CaPd3O4 (Pm-3n) was studied in r2SCAN, where its lattice constant a equals 5.769 Å. Experiment gives it a = 5.747 Å (cubic NaPt3O4 type, powder, diffraction).

Within HSE06@PBE, AlBN2 (Pmc21) is found to have a computed smallest direct gap of 6.081 eV.

Within PBE+D3(BJ), a sheet of BiSb3Se2Te4 (Pm) (2 layers) is found to have a cleavage energy of 0.48 J/m².

A neutral Mn vacancy in a sheet of MnBi2Te4 (under +0.8% of biaxial strain in its plane, 28-atom cell, from the pure elements) was studied in SevenNet-l3i5 (machine-learned potential), where its defect formation energy equals 0.11 eV.

Within r2SCAN, a (100)-oriented In2BSb3 surface (Imm2) (6.3 Å film) is found to have an electron affinity of 4.49 eV.

α-SnSe (Pnma) was studied in rev-vdW-DF2, where its mean electron mass equals 0.15 electron masses.

The (001) surface of PdSb2 (Pa-3) (9.7 Å film) was studied in AM05 (remark: doubtful: the cells may differ in a second way, such as a distortion that only some of them made, so their differences needn't come from the stated change), where its work function equals 4.20 eV.

Within r2SCAN, BaSrZrSnO6 (I-4) is found to have a mean electron mass of 0.51 electron masses.

Within PBE, Ag3Pd (Pm-3m) is found to have a density of states within about 0.4 eV of the Fermi level of 0.263 states/eV per atom.

Within LDA, a substitutional P impurity at the S site (site 3 of 4) in WMo3S4Te4 (P3m1) (1 in 16) (remark: doubtful) is found to have a net spin moment of the cell of 0.130 μB and a largest spin moment on one atom of 0.027 μB.

Within rev-vdW-DF2, Ga substituting for Al (site 2 of 5) in WCrAl10 (P312) (1 in 30) (remark: doubtful: it includes the strain energy of another functional's geometry) is found to have a substitution energy of 0.42 eV.

the Be-Fe-Co-Zn compound Be3FeCoZn3 (P-4m2) was studied in vdW-DF-cx, where its density of states within about 0.4 eV of the Fermi level equals 0.504 states/eV per atom, its spin polarisation near the Fermi level equals -11.28 % and its largest spin moment on one atom equals 1.682 μB.

Within LDA, a (10-10)-oriented Nb2CN surface (R-3m) (3.6 Å film) is found to have a surface energy of 2.84 J/m².

A substitutional La impurity at the Zr site in BaSrHfZrO6 (P4/mmm) (1 in 4) was studied in PBEsol, where its substitution energy equals 4.86 eV.

The (11-20) surface of B2NP (P3m1) (8.6 Å film) was studied in PBEsol, where its surface energy equals 0.07 J/m².

Within PBEsol, a substitutional Li impurity at the Au site in La-Au-Sn compound LaAuSn (P63mc) (under +1.2% of biaxial strain in the (0001) plane, 25% Li) is found to have a density of states within about 0.4 eV of the Fermi level of 0.231 states/eV per atom.

Within PBEsol, a (10-10)-oriented surface of Au-Cu-In compound AuCuIn2 (P-3m1) (14.6 Å film) is found to have a mean distance to the nearest neighbour of 2.620 Å, a distance between the film's outermost nuclei of 12.77 Å and a shortest distance between two atoms of 2.557 Å.

The (100) surface of In2GaP2As (Imm2) (4.2 Å film) was studied in HSE06@PBE, where its computed smallest direct gap equals 2.510 eV.

Within SCAN, the (11-20) surface of Hg2SeTe (P3m1) (4.6 Å film) is found to have an electron affinity of 3.93 eV.

Within PBEsol, Ga10SbP7As2 (Pm) is found to have a mean distance from P to its 4 nearest neighbours of 2.377 Å and a mean distance from Sb to its 4 nearest neighbours of 2.550 Å.

Within r2SCAN, a neutral N interstitial defect in Al-Cu compound Al2Cu (P-3m1) (27-atom cell) is found to have a density of states within about 0.4 eV of the Fermi level of 0.275 states/eV per atom.

Within rSCAN, a 2D slab of ScAlSe3 (scandium aluminum selenide) (P3m1) (1 layer) (remark: doubtful) is found to have an ionization potential of 4.65 eV.

Within PBE, NiSi2 (nickel silicide) (Fm-3m) is found to have a lattice constant a of 5.445 Å. When it is measured, a = 5.39 Å (fluorite).

Pt4GeSi (Cmmm) was studied in r2SCAN, where its lattice constant a equals 5.609 Å, its lattice constant b equals 6.092 Å and its lattice constant c equals 5.630 Å.